crystal, symmetry, case, theory, volume [Å³/atom], observed
Pt₄Pd₅Au₃, Cm, -, HSE12, 15.5, -
In₃NSb₂, P3m1, -, hybrid DFT (HSE06), 27.9, -
α-Li₂O, -, -, DFT (LDA), 7.7, volume 8.23 Å³/atom (diffraction)
MgCd₂S₂Te, P3m1, P = 6 GPa, hybrid DFT (HSE06), 25.1, -
NbV₂RuN₄, P3m1, -, DFT-PBEsol, 9.3, -
L12 NiAu₃, -, -, WC, 15.8, -
Ni₄MgSb, C2/m, -, DFT (r2SCAN), 12.9, -
TiRh2Al3, P4/mmm, -, hybrid DFT (HSE06), 14.1, -
Nb₃WS₈, R3̄m, -, GFN1-xTB (tight binding), 16.2, -
AlSiTe3, C2/m, -, rVV10, 30.1, -
Co₂AlSi, P4/mmm, -, optB88-vdW, 11.1, -
YInSe3, R3c, -, DFT (r2SCAN), 27.5, -
Ba6ZrO8, Fm-3m, -, r2SCAN+D3(BJ), 20.6, -
TaV₂Mn, Immm, -, DFT (r2SCAN), 13.7, -
CoNi₃Cu₂In₂, Fmmm, -, DFT (r2SCAN), 13.1, -
Bi₄S₄Br₂ICl, Fmm2, -, r2SCAN+D4+SOC, 31.9, -
Al₂GaP₃, R3, -, LC-ωPBE, 19.9, -
Ti₂V₃C₄, C2/m, P = 12 GPa, SOGGA, 9.5, -
Sc₄In₂GaN₇, R3m, -, DFT-PBEsol, 11.3, -
IrGaAl2, Cmcm, -, hybrid DFT (HSE06), 15.2, -
Cd₂Sn₃O₈, C2/m, -, AM05, 13.8, -
ordered LaP₀.₅As₀.₅, R3̄m, -, DFT (LDA), 27.0, -
NiSi2, Fm-3m, -, optB86b-vdW, 13.3, volume 13.17 Å³/atom (diffraction)
Pt₂B, P6₃/mmc, (0001)-plane biaxial strain: +2.25%, HISS+SOC, 12.8, -